First-principles data

Cu$_2$PbO$_2$ (C2/c), -2.25% biaxial strain in the (001) plane, other dimensions held
functional: PET-OMat-S (machine-learned potential)
ΔE vs. the undeformed cell: 6.092 meV per atom
average in-plane stress (tensile positive): -2.960 GPa

VW7N8 (P3m1)
functional: PW91
remark: doubtful: it includes the strain energy of another functional's geometry
enthalpy of formation: -0.4 eV atom⁻¹

cubic barium zirconate (Pm-3m)
functional: HSE06@PBE
calculated minimum direct energy gap: 5.280 eV
measured: smallest direct gap 4.86 eV (cubic perovskite, UV-visible transmittance)

Ag$_2$NiMn$_3$O$_8$ (P6$_3$mc)
functional: DFT-r2SCAN
magnetization M: 0.8 Bohr magnetons per atom

ordered W$_{0.5}$Mo$_{0.5}$N (P6$_3$/mmc), -0.75% biaxial strain in the (0001) plane
functional: PET-OMat-S (machine-learned potential)
lowest optical phonon frequency at Γ (imaginary shown as negative): 77.36 cm^-1

Ca4P2O (I4/mmm), +2.25% biaxial strain in the (110) plane, other dimensions held
functional: HSE06@PBE
calculated minimum direct energy gap: 2.478 eV

La$_3$Ti$_2$N$_3$O$_4$ (I-4m2)
functional: DFT (LDA)
calculated bandgap energy: 0.9 eV

CuGaSTe (Aem2)
functional: optB86b-vdW
remark: doubtful: it includes the strain energy of another functional's geometry
enthalpy of formation: -0.4 eV atom⁻¹

TaCo$_3$ (R-3m)
functional: WC
density of states within about 0.4 eV of the Fermi energy: 1.056 states/eV per atom

strontium subnitride (R-3m), +0.8% uniaxial strain along [0001]
functional: WC
lowest optical phonon frequency at Γ (imaginary shown as negative): 107.1 cm^-1

yttrium monobromide (P-3m1)
functional: DFT (LDA)
density of states within about 0.2 eV of the Fermi energy: 1.380 states/eV per atom
mean Fermi velocity ⟨v$_F$⟩: 2.024 10⁵ m/s

Ge$_2$SbGaTe$_5$ (P3m1), +1% biaxial strain in the (0001) plane
functional: rev-vdW-DF2
ΔE vs. the undeformed cell: 1.066 meV per atom
average in-plane stress (tensile positive): 0.664 GPa

willemite-II silicon nitride (I-43d), -1.5% biaxial strain in the (111) plane
functional: MACE-MPA-0 (machine-learned potential)
V/N: 10 A^3/atom
measured: unstrained Si3N4 (P63/m): volume 10.42 Å³/atom (diffraction)

ordered MnZr$_{0.5}$Ti$_{0.5}$O$_3$ (R3)
functional: MACE-MPA-0 (machine-learned potential)
remark: without LO-TO splitting
highest-frequency Γ mode without LO–TO splitting: 715 cm^-1

TiBiLa$_2$O$_6$ (R3)
functional: LAK
remark: doubtful: it includes the strain energy of another functional's geometry
enthalpy of formation: -3.0 eV atom⁻¹

ordered W$_{0.5}$Mo$_{0.5}$Se$_{0.75}$Te$_{1.25}$ (Pm), +1.5% uniaxial strain along [010]
functional: optB88-vdW
density of states within about 0.4 eV of the Fermi energy: 0.334 states/eV per atom

vanadium nitride (P6$_3$mc)
functional: DFT-r2SCAN
density of states within about 0.2 eV of the Fermi energy: 0.442 states/eV per atom

LaScB$_2$Te$_6$ (R-3)
functional: SCAN
harmonic mean of the directional hole effective masses: 0.398 m₀

MoSSe (P-6m2)
functional: DFT (LDA)
remark: without LO-TO splitting
highest-frequency Γ mode without LO–TO splitting: 464 cm^-1
measured: MoSSe (P3m1): highest zone-centre phonon 442 cm⁻¹ (film, 1 layer, 10 K, Raman)

ScTaMo$_2$ (P2/m)
functional: DFT-PBE
lattice constant a: 2.838 Å
b-axis length: 4.479 Å
c lattice constant: 5.563 Å
mass per unit volume: 9.914 g/cc
average nearest-neighbour interatomic distance: 2.768 Å
angle β between the conventional lattice vectors a and c: 98.21 deg

Pb6PAs3 (R-3m), +1.5% biaxial strain in the (0001) plane
functional: DFT-PBEsol
lattice constant a: 9.744 Å
c lattice constant: 11.87 Å
mass per unit volume: 7.652 g/cc
average nearest-neighbour interatomic distance: 2.937 Å
shortest As–neighbor distance in the first coordination shell: 2.963 Å
maximum first-shell bond length around arsenic: 3.012 Å

germanium (Ia-3)
functional: DFT (LDA)
density of states within about 0.2 eV of the Fermi energy: 0.191 states/eV per atom
E − E$_{lonsdaleite}$: 96.19 meV per atom

Fe$_4$Se$_3$F$_5$ (Cmcm)
functional: DFT-PBEsol
remark: not the ground state
mass per unit volume: 4.896 g/cc
average nearest-neighbour interatomic distance: 2.080 Å
lattice constant a: 6.900 Å
b-axis length: 8.806 Å
c lattice constant: 12.40 Å
avg. NN distance at the Se site (3 neighbors): 2.394 Å

ThRu2Sn2 (I4/mmm)
functional: MS2
enthalpy of formation: -0.4 eV atom⁻¹

In$_2$GaSb$_3$ (Imm2)
functional: DFT-PBEsol
V/N: 33 A^3/atom

CuRu (Pm-3m), on the lattice of TiRu
functional: DFT-PBEsol
magnetization M: 0.0 Bohr magnetons per atom

Pb3ZrTi2O9 (Cm)
functional: MACE-MPA-0+D3(BJ) (machine-learned potential)
remark: without LO-TO splitting
highest-frequency Γ mode without LO–TO splitting: 795 cm^-1

Ta$_2$NbN$_3$ (P3)
functional: MS2
remark: doubtful: it includes the strain energy of another functional's geometry
enthalpy of formation: -1.2 eV atom⁻¹

nickel(II) sulfide (Fm-3m), +4.5% uniaxial strain along [111], other dimensions held
functional: DFT-PBE
average nearest-neighbour interatomic distance: 2.405 Å
shortest Ni–neighbor distance in the first coordination shell: 2.405 Å
maximum first-shell bond length around nickel: 2.405 Å

β-manganese monoboride, at 1.5 GPa
functional: DFT-PBEsol
calculated bandgap energy: 0.0 eV
measured: MnB (Pnma) at ambient pressure: band gap 0 eV (a metal, no gap)

TiSn2O6 (C2)
functional: DFT-PBEsol
lowest optical phonon frequency at Γ (imaginary shown as negative): 137.0 cm^-1
average electronic part of the relative permittivity: 4.338
n$_{avg}$ (long-wavelength limit, mean over directions): 2.083

InGaSe2 (P-6m2), -1.6% biaxial strain in the (0001) plane
functional: PET-OMAD-S+D3(BJ) (machine-learned potential)
V/N: 25 A^3/atom